Computed values

zirconium monosulfide (space group #129), +1% biaxial strain in the (100) plane; DFT (LDA); volume 17.0 Å³/atom [observed: unstrained ZrS (P4/nmm): volume = 19.88 Å³/atom (diffraction)]
GaScAl2O6 (space group #146), -2% biaxial strain in the (0001) plane; DFT (PBEsol); volume 9.2 Å³/atom
In2NBr (space group R3m), at 1 GPa; MACE-MPA-0 (machine-learned potential); volume 24.5 Å³/atom
CsKMgSe2 (space group P-4m2); DFT (LDA); volume 32.7 Å³/atom
SiGe3 (space group #156); GFN1-xTB (tight binding); volume 23.7 Å³/atom
Ti2CuAl (space group Pmmm); DFT (PBEsol); volume 14.7 Å³/atom
rock-salt VO (space group Fm-3m); MACE-MPA-0 (machine-learned potential); volume 11.0 Å³/atom [observed: volume = 8.74 Å³/atom (diffraction)]
GeSi3O8 (space group #150), P321 order with 50% unlike pairs; rigid-ion Morse (force field); volume 17.6 Å³/atom